{"formula": "Ga2NP", "sg": "R3m", "xc": "GGA-PBEsol", "density of states within about 0.2 eV of the Fermi level [states/eV per atom]": 0.078}
{"formula": "GeS3Se3Sn2", "sg": "Cm", "case": "2D slab, 1 layer", "xc": "rev-vdW-DF2", "remark": "doubtful", "electron affinity [eV]": 5.54}
{"formula": "rutile ZnF2", "sg": "P42/mnm", "case": "(110) surface, 6.7 Å film", "xc": "HSE06@PBE", "calculated smallest direct gap [eV]": 5.830, "measured": "bulk ZnF2 (P42/mnm): band gap = 7.0 eV"}
{"formula": "ordered Cd0.5Zn0.5Te", "sg": "P3m1", "case": "neutral V(Zn), 36-atom cell", "xc": "r²SCAN", "mean outward shift of the defect site's first shell of neighbours [Å]": -0.080, "largest shift of a host atom [Å]": 0.307}
{"formula": "SnSb2S2Te2", "sg": "R3m", "case": "sheet, 1 layer", "xc": "r2SCAN+rVV10", "remark": "doubtful: it includes the strain energy of another functional's geometry", "formation energy [eV/atom]": -0.20}
{"formula": "IPZn2 (11-20)", "sg": "R3m", "case": "8.1 Å film", "xc": "HSE06@PBE", "electron affinity [eV]": 3.15}
{"formula": "Al4Ni3 (001)", "sg": "C2/m", "case": "4.6 Å film", "xc": "GGA-PBE", "mean distance to the nearest neighbour [Å]": 2.375, "distance between the film's outermost nuclei [Å]": 2.980, "shortest distance between two atoms [Å]": 2.362}
{"formula": "NbSSe", "sg": "P63mc", "xc": "rev-vdW-DF2", "volume [Å³/atom]": 20.6}
{"formula": "BiSbTe3", "sg": "R3m", "case": "2D slab, 1 layer", "xc": "DFT-LDA", "ionization energy [eV]": 5.32}
{"formula": "As6Ga5In (010)", "sg": "Cm", "case": "18.2 Å film", "xc": "DFT-LDA", "ionization energy [eV]": 4.91}
{"formula": "Cd2SSe3Zn2", "sg": "Pm", "xc": "Stillinger-Weber (force field)", "shear modulus (Hill average) [GPa]": 34.13, "Young's modulus (Hill average) [GPa]": 87.14, "highest zone-centre vibration of the computed cell [cm⁻¹]": 417.4, "Poisson's ratio (Hill average)": 0.277, "longitudinal speed of sound in a polycrystal [km/s]": 4.563, "transverse speed of sound in a polycrystal [km/s]": 2.536}
{"formula": "AsIn3P2 (11-20)", "sg": "P3m1", "case": "8.3 Å film", "xc": "revPBE+D3(BJ)", "remark": "doubtful: it includes the strain energy of another functional's geometry", "surface energy [J/m2]": 0.83}
{"formula": "hexagonal La2O3 (0001)", "sg": "P-3m1", "case": "12.1 Å film", "xc": "GGA-PBE", "ionization energy [eV]": 5.37}
{"formula": "ordered Zr0.5Ti0.5Si2", "sg": "Amm2", "case": "neutral V(Si) (site 2 of 4), 30-atom cell, from the pure elements", "xc": "PET-OMAD-S (machine-learned potential)", "formation energy [eV]": 1.15}
{"formula": "rock-salt ClCs (001)", "sg": "Fm-3m", "case": "13.8 Å film", "xc": "GGA-PBEsol", "ionization energy [eV]": 5.82, "measured": "ClCs (Pm-3m): ionisation energy = 7.71 eV (photoelectric threshold)"}
{"formula": "BaH2", "sg": "Pnma", "case": "(100) surface, 16.6 Å film", "xc": "r²SCAN", "electron affinity [eV]": 1.74}
{"formula": "bcc Nb", "case": "neutral V(Nb), 32-atom cell, from the pure elements", "xc": "GFN1-xTB (tight binding)", "formation energy [eV]": 0.58, "measured": "Nb (Im-3m): vacancy formation energy = 2.65 eV (by positron annihilation)"}
{"formula": "ordered W0.25Mo0.75 (0001)", "sg": "R-3m", "case": "4.6 Å film", "xc": "GGA-PBE", "density of states within about 0.2 eV of the Fermi level [states/eV per atom]": 0.708}
{"formula": "alpha-quartz O2Si (0001)", "sg": "P3221", "case": "10.9 Å film", "xc": "PBE+D3(BJ)", "calculated smallest direct gap [eV]": 3.902, "measured": "bulk O2Si (P42/mnm): optical gap = 8.75 eV (single crystal, 290 K, optical absorption threshold)"}
{"formula": "ordered Cs0.25Rb0.75 (110)", "sg": "Fm-3m", "case": "4.0 Å film", "xc": "GGA-PBEsol", "surface energy [J/m2]": 0.09}
{"formula": "CN3Ti4", "sg": "Pm-3m", "xc": "PET-OMAD-S (machine-learned potential)", "volume [Å³/atom]": 9.4}
{"formula": "ordered Mg0.5Zn0.5O (11-20)", "sg": "R-3m", "case": "9.0 Å film", "xc": "GGA-PBE", "ionization energy [eV]": 4.81}
{"formula": "Co3LiNa2O6 (100)", "sg": "C2/m", "case": "12.6 Å film", "xc": "GGA-PBE", "surface energy [J/m2]": 0.69}
{"formula": "Mg", "sg": "Cmcm", "xc": "EAM (force field)", "volume [Å³/atom]": 23.1, "measured": "Mg (P63/mmc): volume = 23.24 Å³/atom (diffraction)"}
{"formula": "ordered WSe1.75Te0.25", "sg": "P3m1", "case": "neutral V(Se) (site 6 of 7), 36-atom cell, from the pure elements", "xc": "SevenNet-l3i5 (machine-learned potential)", "remark": "doubtful: it includes the strain energy of another functional's geometry", "formation energy [eV]": 2.46}
{"formula": "HfZrS4", "sg": "P-3m1", "case": "Sb substituting for S (next to 3 Hf), 1 in 16", "xc": "PBE+D3(BJ)", "remark": "doubtful", "net spin moment of the cell [μB]": 0.479, "largest spin moment on one atom [μB]": 0.101}
{"formula": "HINaRb (110)", "sg": "P4mm", "case": "6.1 Å film", "xc": "GGA-PBE", "surface energy [J/m2]": 0.07}
{"formula": "BiZn (001)", "sg": "Pbca", "case": "12.7 Å film", "xc": "GGA-PBE", "calculated band gap [eV]": 0.00}
{"formula": "HfN3NbTi (010)", "sg": "Imm2", "case": "4.4 Å film", "xc": "GGA-PBEsol", "remark": "doubtful", "density of states within about 0.2 eV of the Fermi level [states/eV per atom]": 0.486}
{"formula": "WMo3S4Se4", "sg": "P3m1", "case": "As substituting for S (site 2 of 4), 6.25% As", "xc": "PBE+D3(BJ)", "lattice constant a [Å]": 3.221, "lattice constant c [Å]": 24.64, "mean distance from the doped site to its 3 nearest neighbours [Å]": 2.515, "change in volume per atom [%]": -0.162}
{"formula": "Al2GaP4Sc", "sg": "Pm", "xc": "PET-OMat-S+D3(BJ) (machine-learned potential)", "formation energy [eV/atom]": -0.58}
{"formula": "BiSbSe2Te", "sg": "R3m", "case": "2D slab, 2 layers", "xc": "r2SCAN+D3(BJ)", "electron affinity [eV]": 4.66}